Calculated properties

Task: estimate the r2SCAN+rVV10 result for AlBNP [P3m1, No. 156].
Answer: mean atomic volume 13 Å³/atom

Task: estimate the DFT-PBE result for Ag5AuSn2 [Amm2, No. 38] (remark: doubtful: it includes the strain energy of another functional's geometry).
Answer: formation energy from the elements 0.0 eV atom⁻¹

Task: estimate the DFT-PBEsol result for Au2Ga [I4/mmm, No. 139].
Answer: lowest zone-center optical phonon frequency (negative if imaginary) 86.03 cm-1

Task: estimate the r2SCAN+rVV10 result for W3VS7Se [P3m1, No. 156] (ε_biax = +2% in the (0001) plane).
Answer: density of electronic states g(E) within roughly 0.4 eV on either side of the Fermi level 0.126 states/eV per atom, spin polarization near the Fermi level -33.00 % and maximum atom-resolved spin moment 0.959 μB

Q: What does DFT (LDA) give for MgNiS2 [Fd-3m, No. 227] (keeping the MnNiS2 lattice) (remark: doubtful)?
A: The maximum atom-resolved spin moment is 0.281 μB.

Q: What does DFT-PBEsol give for TiSiO4 [F-43m, No. 216]?
A: The mean atomic volume is 21 Å³/atom.

Q: What does DFT-PBEsol give for cubic PbZrO3 [Pm-3m]?
A: The polycrystalline shear modulus in the Voigt-Reuss-Hill approximation is 82.94 GPa, the Hill Young's modulus E_H is 214.0 GPa, the elastic stiffness coefficient c11 is 326.5 GPa, the elastic stiffness coefficient c12 is 91.55 GPa and the elastic stiffness coefficient c44 is 65.49 GPa.
In the lab, PbZrO3 (Pm-3m) shows a C11 of 212 GPa (cubic perovskite, single crystal, paraelectric phase, 151 K above Tc, slightly clamped, Brillouin light scattering) and a C44 of 62.6 GPa (cubic perovskite, single crystal, paraelectric phase, close to the antiferroelectric transition temperature, Brillouin light scattering).

Task: estimate the SevenNet-0 (machine-learned potential) result for LuTbMn4 [F-43m].
Answer: bulk modulus 103 GPa

Task: estimate the SCAN result for Fe3Ge [Pm-3m].
Answer: magnetization M 1.9 μ_B/atom
When it is measured, the saturation moment per atom is 1.65 μB (cubic L1_2 (ε1), 0 K).

Task: estimate the HSEsol result for YInGa2O6 [P-3m1, No. 164].
Answer: computed minimum vertical band gap 3.785 eV

Q: What does HSE06@PBE give for a two-dimensional structure of Sn3ZnO4 (in-plane ε_xx = ε_yy = +1.5%)?
A: The computed minimum vertical band gap is 3.576 eV.

Q: What does DFT-PBE give for CrVCN [R3m, No. 160]?
A: The crystal density is 6.044 g cm⁻³, the mean nearest-neighbour distance is 2.034 Å, the a-axis lattice constant is 2.946 Å, the unit-cell parameter c is 14.14 Å and the mean distance d_avg of the 6 nearest atoms from the V site is 2.073 Å.

Q: What does r2SCAN+D3(BJ) give for NaBr [Fm-3m, No. 225] (keeping the AgBr lattice)?
A: The hole effective mass (harmonic mean over directions) is 0.943 m_0.

Q: What does DFT (LDA) give for VWN2Se2 [P4/mmm, No. 123] (ε_biax = +3% in the (001) plane)?
A: The maximum atom-resolved spin moment is 0.620 μB.

Task: estimate the DFT (LDA) result for Pd2Si [P-62m] (-3% biaxial strain in the (0001) plane).
Answer: mean atomic volume 13 Å³/atom
Measurements on unstrained Pd2Si (P-62m) find a volume of 13.94 Å³/atom (diffraction).

Q: What does DFT-PBE give for ErFe5Sn [Pnma, No. 62]?
A: The mean atomic volume is 15 Å³/atom.

Task: estimate the LDA (VWN) result for KScO2 [I41/amd, No. 141] (remark: doubtful).
Answer: hole effective mass (harmonic mean over directions) 2.029 m_0

Q: What does DFT-PBE give for MnCoGa2 [I4/mmm] (-0.75% uniaxial strain along [001])?
A: The computed band-gap energy is 0.0 eV.

Q: What does PET-OMat-S (machine-learned potential) give for ordered HgS0.5Se0.5 [R3m, No. 160] (keeping the Cd2SSe lattice)?
A: The lowest zone-center optical phonon frequency (negative if imaginary) is 23.53 cm-1.

Q: What does rSCAN give for CPb3 [P-4m2, No. 115]?
A: The density of electronic states g(E) within roughly 0.2 eV on either side of the Fermi level is 0.484 states/eV per atom and the average electron speed at the Fermi level is 6.955 10⁵ m/s.

Task: estimate the DFT-r2SCAN result for Hf2Zr3NbN6 [P3m1, No. 156].
Answer: density of electronic states g(E) within roughly 0.4 eV on either side of the Fermi level 0.268 states/eV per atom

Q: What does DFT-PBEsol give for ZrMo3N4 [P-3m1, No. 164]?
A: The mean atomic volume is 10 Å³/atom.

Q: What does B3LYP+D3(BJ)-ATM give for ordered Hf0.5Ti0.5O2 [C2/m, No. 12] (ε_biax = +3% in the (001) plane)?
A: The computed minimum vertical band gap is 5.140 eV.

Q: What does MACE-MPA-0+D3(BJ) (machine-learned potential) give for K2NaAlF6 [Fm-3m, No. 225] (ε_biax = -0.75% in the (111) plane)?
A: The mean atomic volume is 13 Å³/atom.
Measurements on unstrained K2NaAlF6 (Fm-3m) find a volume of 13.36 Å³/atom (diffraction).

Task: estimate the DFT-PBEsol result for Pb2HfSnO6 [P4/mmm, No. 123] (at a pressure of 5 GPa).
Answer: mean atomic volume 13 Å³/atom

Q: What does PBE+D3(BJ) give for PdS2 [P-3m1]?
A: The density of electronic states g(E) within roughly 0.2 eV on either side of the Fermi level is 0.328 states/eV per atom and the structural energy difference relative to the Pbca form is 57.24 meV/atom.

Q: What does DFT-PBEsol give for Hf3Si3N8 [R3, No. 146]?
A: The lowest zone-center optical phonon frequency (negative if imaginary) is 83.39 cm-1, the mean high-frequency relative permittivity is 6.667, the orientationally averaged refractive index in the long-wavelength limit is 2.582 and the birefringence Δn (n_e − n_o) is -0.066.

Q: What does DFT-PBE give for C14 ZrMn2 [P63/mmc, No. 194] (remark: doubtful: it includes the strain energy of another functional's geometry)?
A: The formation energy from the elements is -0.2 eV atom⁻¹.
When it is measured, the formation enthalpy is -74.1 kJ/mol (powder, high-temperature direct synthesis calorimetry).

Q: What does PET-OMat-S+D3(BJ) (machine-learned potential) give for TiSn2S3Se3 [P3m1, No. 156] ((0001)-plane biaxial strain: -2.25%, cell clamped out of plane)?
A: The total energy per atom referenced to zero strain is 10.78 meV/atom and the mean in-plane normal stress in the tension-positive convention is -3.574 GPa.

Q: What does DFT-PBE give for AgFeO2 [Cmcm, No. 63]?
A: The a-axis lattice constant is 3.015 Å, the b-axis length is 5.385 Å, the unit-cell parameter c is 12.47 Å, the crystal density is 6.419 g cm⁻³ and the mean nearest-neighbour distance is 2.040 Å.
Experimentally, AgFeO2 (delafossite, R-3m) has a density of 6.39 g/cm³ (single crystal, Berman balance in toluene).

Q: What does PET-MAD-S 1.6 (machine-learned potential) give for TaCu [P4/nmm, No. 129] (remark: without LO-TO splitting)?
A: The highest Γ-point phonon frequency is 207 cm-1.

Q: What does revPBE+D3(BJ) give for MgZnGeO4 [I212121, No. 24] (uniaxial strain ∥ [010]: +2.4%)?
A: The computed minimum vertical band gap is 2.675 eV.